DFT results

In<sub>2</sub>Al<sub>6</sub>Sb<sub>5</sub>As<sub>3</sub> (space group P3m1, No. 156), -1.5% biaxial strain parallel to (0001) / M06-SX / threshold energy for strong absorption (10 per micrometer) 2.841 eV / reflectance (589 nm) 31.29 % / 589 nm refractive index 3.534 / k at 589 nm 0.133 / 193 nm refractive index 1.159 / k at 193 nm 2.597
delta-VPO<sub>5</sub>, uniaxial strain ε = +2% along [001] / vdW-DF3-opt1 / conduction-band effective mass 2.92 m_e
GeI<sub>3</sub> (space group R-3, No. 148), -3% biaxial strain parallel to (10-10) / rev-vdW-DF2 / calculated smallest direct gap 1.567 eV
RuCo<sub>2</sub>Ni<sub>2</sub>Si<sub>10</sub> (space group R3m, No. 160), P = 12 GPa / MS-B86bl / DOS within ~0.4 eV of E<sub>F</sub> 0.243 states/eV per atom
SrPt<sub>2</sub>SbGe (space group P4/nmm, No. 129) / PET-OMAD-S (machine-learned potential) / E<sub>form</sub> -0.76 eV per atom
GeBr<sub>3</sub> (space group R-3, No. 148), same cell size and shape as GeI<sub>3</sub> / GW (G0W0@r²SCAN) / calculated energy gap 5.75 eV
In<sub>3</sub>Ga<sub>3</sub>Sb<sub>5</sub>As (space group Pm, No. 6) / PET-MAD-S 1.6 (machine-learned potential) / Hill-averaged shear modulus G<sub>H</sub> 18.10 GPa / Hill Young's modulus E<sub>H</sub> 47.75 GPa / VRH Poisson's ratio 0.319 / Vickers hardness (empirical model) 2.733 GPa / longitudinal sound velocity v<sub>l</sub> (polycrystalline) 3.587 km s⁻¹ / transverse elastic wave velocity in the polycrystal 1.850 km s⁻¹
Pd<sub>8</sub>Ag (space group I4/mmm, No. 139), +3.6% biaxial strain parallel to (001) / r²SCAN / a 8.637 angstrom / c 3.720 angstrom / ρ 11.48 g cm⁻³ / average nearest-neighbor distance ⟨d<sub>NN</sub>⟩ 2.749 angstrom / shortest Pd–neighbor distance in the first coordination shell 2.737 angstrom / largest Pd–ligand distance in the first coordination shell 2.899 angstrom
MnAlCl<sub>6</sub> (space group C2/m, No. 12) / r²SCAN+rVV10 / max. atomic spin moment m<sub>s</sub> 3.807 μ_B
TiGe (space group Cmmm) / r²SCAN / DOS within ~0.2 eV of E<sub>F</sub> 0.459 states/eV per atom / mean Fermi velocity ⟨v<sub>F</sub>⟩ 4.101 10⁵ m/s
MgGeO<sub>3</sub> ilmenite / optPBE-vdW / conduction-band effective mass 0.34 m_e
ZnCl<sub>2</sub>, atomically thin sheet, in-plane strain: +0.75%, biaxial / PET-OMAD-S (machine-learned potential) (remark: without LO-TO splitting) / ω<sub>max</sub>(Γ) 263 cm-1
Cr<sub>2</sub>Co<sub>3</sub>Cu (space group P4/mmm, No. 123), same cell size and shape as Cr<sub>2</sub>Rh<sub>3</sub>Cu / GGA-PBEsol / average nearest-neighbor distance ⟨d<sub>NN</sub>⟩ 2.510 angstrom / ⟨d<sub>NN</sub>⟩ (Co site, 12-fold coordination) 2.607 angstrom
Mn<sub>2</sub>FeSi (space group I4/mmm, No. 139) / GGA-PBEsol (remark: doubtful) / C<sub>44</sub> 162.9 GPa / VRH Poisson's ratio 0.269 / longitudinal sound velocity v<sub>l</sub> (polycrystalline) 7.306 km s⁻¹ / transverse elastic wave velocity in the polycrystal 4.107 km s⁻¹ / Debye temperature from elastic constants 618.4 K
NbCoCu<sub>4</sub> (space group F-43m, No. 216) / r²SCAN (remark: doubtful: the average over energy may be far from the value at the Fermi level itself, and can even change the other way) / DOS within ~0.2 eV of E<sub>F</sub> 0.375 states/eV per atom
Cu2ZnSnSe2Te2 (space group P1), P1 order with 50% unlike pairs / PET-OMat-S (machine-learned potential) / transverse elastic wave velocity in the polycrystal 1.701 km s⁻¹ / Debye temperature from elastic constants 190.4 K
Ga<sub>3</sub>N<sub>2</sub>P (space group Cmc2<sub>1</sub>, No. 36) / r²SCAN / hole effective mass (harmonic mean over directions) 0.401 m_e
V<sub>2</sub>SnO<sub>6</sub> (space group P-31m, No. 162), nonmagnetic calculation / r²SCAN / mean atomic volume 10.4 Å^3/atom
Y7Ir2Te2 (space group Imm2) / LDA / DOS within ~0.4 eV of E<sub>F</sub> 0.839 states/eV per atom
Mn5Co6Ge (space group Immm) / PET-OMat-S (machine-learned potential) / lowest optical phonon frequency at Γ (imaginary shown as negative) 118.0 cm-1
Rh<sub>4</sub>Au<sub>2</sub>Ni<sub>5</sub> (space group P-1, No. 2) / LDA (remark: doubtful: it includes the strain energy of another functional's geometry) / E<sub>form</sub> 0.14 eV per atom
C<sub>7</sub>H<sub>10</sub>O<sub>5</sub> (space group P1, No. 1), P = 2 GPa / MACE-MPA-0+D3(BJ) (machine-learned potential) (remark: doubtful: it relaxed to a cell whose proportions differ from the given one's by over 8%) / mean atomic volume 8.5 Å^3/atom; vs lab value: C7H10O5 (P1) at ambient pressure: volume 8.71 Å³/atom (100 K, diffraction)
MnIr<sub>2</sub>Ga<sub>4</sub> (space group R-3m, No. 166) / GGA-PBEsol / calculated energy gap 0.00 eV
Cs<sub>2</sub>CdSi (space group Cmcm, No. 63) / PET-OMat-S (machine-learned potential) (remark: without LO-TO splitting) / ω<sub>max</sub>(Γ) 273 cm-1
Y<sub>4</sub>SeO<sub>2</sub> (space group R-3m, No. 166), +0.5% biaxial strain parallel to (11-20) / PET-OMat-S (machine-learned potential) / mean atomic volume 19.9 Å^3/atom
LiSr<sub>2</sub>AgP<sub>2</sub> (space group P-6m2, No. 187) / r²SCAN / E<sub>form</sub> -1.02 eV per atom
C2H6S2 (space group P212121), +4.5% shear strain between [100] and [010] / HSE06+D3(BJ) / conduction-band effective mass 1.53 m_e
Zn<sub>2</sub>Ge<sub>3</sub>O<sub>8</sub> (space group C2/m, No. 12) / LDA (remark: doubtful) / hole effective mass (harmonic mean over directions) 1.603 m_e
InTe (space group Fm-3m, No. 225), uniaxial strain ε = +2.4% along [111] / GGA-PBEsol / mean atomic volume 29.1 Å^3/atom; vs lab value: unstrained InTe (Fm-3m): volume 29.22 Å³/atom (diffraction)
LiHfIrGe (space group F-43m, No. 216) / GGA-PBEsol / static dielectric constant 26.6
La2AgAuSn4 (space group Amm2), on the lattice of La2AgAuGa4 / SG4 / calculated energy gap 0.00 eV
LiBa<sub>2</sub>AgP<sub>2</sub> (space group P-6m2, No. 187) / GGA-PBEsol / C<sub>13</sub> 29.14 GPa / C<sub>33</sub> 74.59 GPa / C<sub>44</sub> 33.01 GPa / VRH Poisson's ratio 0.225 / longitudinal sound velocity v<sub>l</sub> (polycrystalline) 4.398 km s⁻¹ / transverse elastic wave velocity in the polycrystal 2.620 km s⁻¹